ReFeCa2O6 (P2_1/c) by PBEsol+U (remark: without LO-TO splitting) -> highest-frequency Γ mode without LO–TO splitting 751 cm⁻¹
SnIn2MgO6 (R3) by r²SCAN (remark: without LO-TO splitting) -> highest-frequency Γ mode without LO–TO splitting 636 cm⁻¹
La2CoIrO6 (P21/c) by r2SCAN+U (remark: without LO-TO splitting) -> highest-frequency Γ mode without LO–TO splitting 652 cm⁻¹
Ti3SiN4 (Pm-3m) by r²SCAN (remark: has imaginary modes; without LO-TO splitting) -> highest-frequency Γ mode without LO–TO splitting 569 cm⁻¹
Ca2SrS3 (P-3m1) by r²SCAN (remark: without LO-TO splitting) -> highest-frequency Γ mode without LO–TO splitting 312 cm⁻¹
Hf(SeO3)2 (R3) by r2SCAN+rVV10 (remark: without LO-TO splitting) -> highest-frequency Γ mode without LO–TO splitting 925 cm⁻¹
K3Bi3HfSe8 (R-3m) by r2SCAN+rVV10 (remark: without LO-TO splitting) -> highest-frequency Γ mode without LO–TO splitting 181 cm⁻¹
TiCr2NiO6 (R3) by r2SCAN+U (remark: without LO-TO splitting) -> highest-frequency Γ mode without LO–TO splitting 687 cm⁻¹
C2H5CdN3O5S (P-1) by r2SCAN+rVV10 (remark: without LO-TO splitting) -> highest-frequency Γ mode without LO–TO splitting 3489 cm⁻¹
GdBi2AuO6 (P2/m) by r²SCAN (remark: without LO-TO splitting) -> highest-frequency Γ mode without LO–TO splitting 611 cm⁻¹
ordered In0.75Al0.25Sb (P-43m) by r2SCAN+rVV10 (remark: without LO-TO splitting) -> highest-frequency Γ mode without LO–TO splitting 296 cm⁻¹
CoBa2SbO6 (I4/mmm) by r2SCAN+U (remark: without LO-TO splitting) -> highest-frequency Γ mode without LO–TO splitting 709 cm⁻¹
BaSnS2O8 (P-3) by r²SCAN (remark: has imaginary modes; without LO-TO splitting) -> highest-frequency Γ mode without LO–TO splitting 1165 cm⁻¹
chalcopyrite lithium gallium ditelluride by r2SCAN+rVV10 (remark: without LO-TO splitting) -> highest-frequency Γ mode without LO–TO splitting 324 cm⁻¹; vs experimental value: highest zone-centre phonon 340 cm⁻¹ (Raman and infrared spectra)
SnZnSi4O10 (P4/ncc) by r²SCAN (remark: has imaginary modes; without LO-TO splitting) -> highest-frequency Γ mode without LO–TO splitting 1238 cm⁻¹
Sr3MnTa2O9 (P-3m1) by r2SCAN+U (remark: has imaginary modes; without LO-TO splitting) -> highest-frequency Γ mode without LO–TO splitting 872 cm⁻¹